DFT-PBEsol run on ilmenite-type lithium metaarsenate finished: a-axis length = 4.846 Å, cell length c = 14.22 Å [measured: a = 4.808, c = 14.21 Å (diffraction)]
DFT-PBE run on Bi2 K4 O5 (Amm2, orthorhombic) finished: calculated density = 4.282 g cm⁻³, average nearest-neighbor distance ⟨d_NN⟩ = 2.322 Å, a-axis length = 6.549 Å, b lattice parameter = 4.092 Å, cell length c = 18.94 Å, mean separation ⟨d⟩ between bismuth and its 2 closest neighbors = 2.059 Å
DFT-PBE run on Nb2 P3 Ta1 (P-6m2, hexagonal) finished: theoretical bandgap = 0.00 eV
DFT-PBE run on Ir1 Ru1, slab model of the (110) surface, thickness ≈ 8 Å, indexed as {100} in the underlying cubic cell, Ni substituted for the outermost Ir finished: electron work function = 4.55 eV
SevenNet-l3i5 (machine-learned potential) run on BST50 (Amm2, orthorhombic), fluorine-for-oxygen substitution (site 1 of 4), on 1 of 18 sublattice sites finished: substitutional energy = -0.82 eV
PBE+D3(BJ) run on HfSeTe (P3m1), sheet, 2 layers finished: cleavage energy E_cl = 0.47 J m-2
DFT (LDA) run on NiCuAl2 (P4/mmm) finished: ΔE_f = -0.49 eV/atom
PET-OMat-S (machine-learned potential) run on Cd2 S6 Se1 Te1 Zn6 (Pm, monoclinic) finished: cell volume per atom = 23.2 Å³ per atom
DFT-PBE run on Bi2 Se2 Te1, neutral antisite selenium on the tellurium sublattice in a sheet, 35-atom supercell finished: EA = 4.95 eV
DFT-PBE run on AlB2-type TiB2 (P6/mmm), (11-20) surface, 10.6 Å film finished: electron work function = 4.70 eV [measured: TiB2 (P6/mmm): work function = 3.95 eV (Richardson constant 35 A/cm2/K2, thermionic emission)]
DFT-r2SCAN run on Cu2 Ge2 Y1 (I4/mmm, tetragonal) finished: D(E) averaged from about 0.2 eV below to about 0.2 eV above E_F = 0.210 states/eV per atom
SevenNet-l3i5 (machine-learned potential) run on As1 Ca3 O8 P1 (R3m, rhombohedral) finished: highest zone-center phonon frequency of the computed cell = 1002 cm-1
DFT-r2SCAN run on Al1 Ga1 P2 (Cm, monoclinic), neutral vacant phosphorus site (site 3 of 6), 36-atom supercell finished: total magnetic moment per cell = 0.924 μ_B, max. atomic spin moment m_s = 0.170 μ_B
revPBE+D3(BJ) run on SnSi5C6 (P3m1), P substituting for Si (site 1 of 5), 1 in 15 (remark: doubtful: it includes the strain energy of another functional's geometry) finished: substitutional energy = 1.76 eV
PW91 run on indium, slab model of the (10-11) surface, ca. 12 Å thick, outermost indium exchanged for tin finished: electron work function = 4.08 eV
DFT-PBEsol run on L12 PdAu3 finished: cell volume per atom = 16.3 Å³ per atom